Computed values

When GaAs (F-43m) is measured, a = 5.653 Å (zincblende, 300 K). According to DFT-PBEsol, zinc-blende GaAs (F-43m) has a lattice constant a of 5.663 Å.

According to DFT-PBEsol, Ag2S (Cmcm) (under -2.4% of biaxial strain in the (001) plane) has a lattice constant a of 4.540 Å, a lattice constant b of 6.779 Å and a lattice constant c of 7.502 Å.

At the DFT-r2SCAN level, Bi substituting for Ti in a sheet of ZrTiP2Cl2 (1 in 6) shows a lattice constant a of 3.656 Å, a lattice constant b of 6.317 Å, a height between the outermost atoms of 3.296 Å, a mean distance from the doped site to its 6 nearest neighbours of 2.946 Å and a change in area per atom of 2.804 %.

According to DFT-PBE, substitutional In on the Sn site in orthorhombic Ag₆SnSb (Pmm2) (site fraction 1/4) has a lattice constant a of 4.848 Å, a lattice constant b of 6.103 Å, a lattice constant c of 5.303 Å, a mean distance from the doped site to its 12 nearest neighbours of 3.015 Å and a change in volume per atom of -0.277 %.

In experiments on HfSe2 (P-3m1), a = 3.748 Å (CdI2 type) and the density is 7.46 g/cm³. According to PBE+D3(BJ), 1T-HfSe₂ has a lattice constant a of 3.720 Å, a lattice constant c of 6.085 Å, a density of 7.661 g/cm³, a mean distance to the nearest neighbour of 2.670 Å and a mean distance from Se to its 3 nearest neighbours of 2.670 Å.

According to DFT-r2SCAN, Li2AuCd (Fm-3m) has a lattice constant a of 6.311 Å.

At the PBE+D3(BJ) level, trigonal Ga₄TeSeS₂ (P3m1) shows a lattice constant a of 3.777 Å and a lattice constant c of 15.94 Å.

At the DFT-PBEsol level, a 2D slab of MoSTe shows a lattice constant a of 3.314 Å, a mean distance to the nearest neighbour of 2.507 Å, a height between the outermost atoms of 3.369 Å and a mean distance from S to its 3 nearest neighbours of 2.412 Å.

According to PBE+D3(BJ), As substituting for Te (site 1 of 4) in BiSb3Se2Te4 (Cm) (1 in 12) has a lattice constant a of 7.260 Å, a lattice constant b of 4.178 Å, a lattice constant c of 19.65 Å, a mean distance from the doped site to its 3 nearest neighbours of 2.756 Å and a change in volume per atom of -1.941 %.

According to DFT-PBEsol, orthorhombic MgCoF₄ (Cmmm) has a lattice constant a of 6.567 Å, a lattice constant b of 6.594 Å, a lattice constant c of 3.126 Å, a density of 3.907 g/cm³, a mean distance to the nearest neighbour of 1.998 Å and a shortest distance between two atoms of 1.984 Å.

According to DFT-PBEsol, tetragonal RuCuAg (I4mm) has a lattice constant a of 2.621 Å, a lattice constant c of 12.05 Å, a density of 10.93 g/cm³, a mean distance to the nearest neighbour of 2.613 Å and a shortest distance between two atoms of 2.610 Å.

According to DFT-PBEsol, cubic IrCoAl₂ (Fm3̄m) has a lattice constant a of 5.838 Å, a density of 10.18 g/cm³, a mean distance to the nearest neighbour of 2.528 Å and a shortest distance between two atoms of 2.528 Å.

According to DFT-PBE, As substituting for Si (site 3 of 3) in Ge3Si (P3m1) (1 in 9) has a lattice constant a of 4.019 Å, a lattice constant c of 19.89 Å, a mean distance from the doped site to its 4 nearest neighbours of 2.550 Å and a change in volume per atom of 1.001 %.

According to DFT-r2SCAN, substitutional Ag on the Au site in cubic AuSb₂ (Pa3̄) (site fraction 1/8) has a lattice constant a of 6.740 Å, a mean distance from the doped site to its 6 nearest neighbours of 2.814 Å and a change in volume per atom of 0.161 %.

At the DFT-PBE level, TaSi3C4 (P3m1) shows a lattice constant a of 3.164 Å and a lattice constant c of 10.62 Å.

At the DFT-r2SCAN level, substitutional Nb on the Ti site (site 2 of 2) in rhombohedral Hf₂Ti₃CN₄ (R3̄m) (site fraction 1/12) shows a lattice constant a of 3.118 Å, a lattice constant c of 37.74 Å, a mean distance from the doped site to its 6 nearest neighbours of 2.203 Å and a change in volume per atom of 0.589 %.

According to rev-vdW-DF2, substitutional Ta on the W site in hexagonal WMoSe₄ (P6̄m2) (site fraction 1/4) has a lattice constant a of 3.326 Å, a lattice constant c of 12.93 Å, a mean distance from the doped site to its 6 nearest neighbours of 2.574 Å and a change in volume per atom of 0.450 %.

At the PBE+D3(BJ) level, TaWS2Se2 (P3m1) shows a lattice constant a of 3.290 Å and a lattice constant c of 12.35 Å.

At the PBE+D3(BJ) level, substitutional Sb on the Nb site in orthorhombic NbMoS₄ (Pmma) (site fraction 1/4) shows a lattice constant a of 11.87 Å, a lattice constant b of 3.265 Å, a lattice constant c of 5.708 Å, a mean distance from the doped site to its 6 nearest neighbours of 2.573 Å and a change in volume per atom of 3.043 %.

As measured, Mg2La (Fd-3m) has a = 8.774 Å (diffraction). According to DFT-r2SCAN, C15 Mg2La (Fd-3m) has a lattice constant a of 8.784 Å.

At the DFT-PBEsol level, substitutional B on the Si site in rhombohedral Ge₅SiC₂ (R3m) (site fraction 1/4) shows a lattice constant a of 3.546 Å, a lattice constant c of 35.74 Å, a mean distance from the doped site to its 4 nearest neighbours of 2.048 Å and a change in volume per atom of -3.114 %.

At the DFT-PBE level, substitutional Sn on the Ti site (site 2 of 2) in orthorhombic Zr₃Ti₄N₇ (Immm) (25% Sn-doped) shows a lattice constant a of 3.169 Å, a lattice constant b of 4.475 Å, a lattice constant c of 22.68 Å, a mean distance from the doped site to its 6 nearest neighbours of 2.347 Å and a change in volume per atom of 6.717 %.

According to r²SCAN+D3(BJ), substitutional Sb on the Te site in rhombohedral PtTe (R3̄m) (site fraction 1/14) has a lattice constant a of 3.958 Å, a lattice constant c of 20.07 Å, a mean distance from the doped site to its 3 nearest neighbours of 2.600 Å and a change in volume per atom of -0.373 %.

At the r²SCAN+D3(BJ) level, Si substituting for P in PAsO4 (Pnma) (1 in 8) shows a lattice constant a of 8.374 Å, a lattice constant b of 5.072 Å, a lattice constant c of 7.153 Å, a mean distance from the doped site to its 4 nearest neighbours of 1.625 Å and a change in volume per atom of 1.223 %.

According to DFT-PBEsol, monoclinic Lu₂TaNbO₈ (P2) has a lattice constant a of 5.052 Å, a lattice constant b of 5.357 Å, a lattice constant c of 5.230 Å, a density of 8.872 g/cm³, a mean distance to the nearest neighbour of 1.966 Å and a β of the conventional cell of 96.18 °.

Experimentally, Au (Fm-3m) has a density of 19.3 g/cm³ (pure). According to DFT-PBEsol, Au (Im-3m) has a lattice constant a of 3.240 Å, a density of 19.23 g/cm³, a mean distance to the nearest neighbour of 2.806 Å and a shortest distance between two atoms of 2.806 Å.

Measurements on Zr2CAl (P63/mmc) find a = 3.323, c = 14.57 Å (powder XRD) and a density of 5.3 g/cm³ (theoretical density from lattice parameters). At the DFT-PBEsol level, Zr2CAl MAX phase (P63/mmc) shows a lattice constant a of 3.289 Å, a lattice constant c of 14.52 Å, a density of 5.406 g/cm³, a mean distance to the nearest neighbour of 2.467 Å and a shortest distance between two atoms of 2.276 Å.

According to DFT-r2SCAN, substitutional Ca on the La site in rhombohedral La₂Zn₁₇ (R3̄m) (site fraction 1/4) has a lattice constant a of 9.004 Å, a lattice constant c of 13.13 Å, a mean distance from the doped site to its 19 nearest neighbours of 3.296 Å and a change in volume per atom of -0.621 %.

According to DFT-PBE, substitutional Bi on the vanadium site in monoclinic Hf₂TiVN₄ (P2/m) (site fraction 1/4) has a lattice constant a of 5.417 Å, a lattice constant b of 3.170 Å, a lattice constant c of 5.511 Å, a mean distance from the doped site to its 6 nearest neighbours of 2.367 Å and a change in volume per atom of 4.994 %.

According to DFT-PBE, orthorhombic HfVO₄ (Cmmm) has a lattice constant a of 6.574 Å, a lattice constant b of 6.659 Å, a lattice constant c of 3.121 Å, a density of 7.134 g/cm³, a mean distance to the nearest neighbour of 1.971 Å and a shortest distance between two atoms of 1.926 Å.

As measured, LaSe (Fm-3m) has a = 6.067 Å (fcc). At the DFT-PBE level, NaCl-type LaSe shows a lattice constant a of 6.106 Å, a density of 6.356 g/cm³, a mean distance to the nearest neighbour of 3.053 Å and a shortest distance between two atoms of 3.053 Å.

According to DFT-r2SCAN, tetragonal HfZr₂TiO₈ (I4̄2m) has a lattice constant a of 5.033 Å and a lattice constant c of 10.40 Å.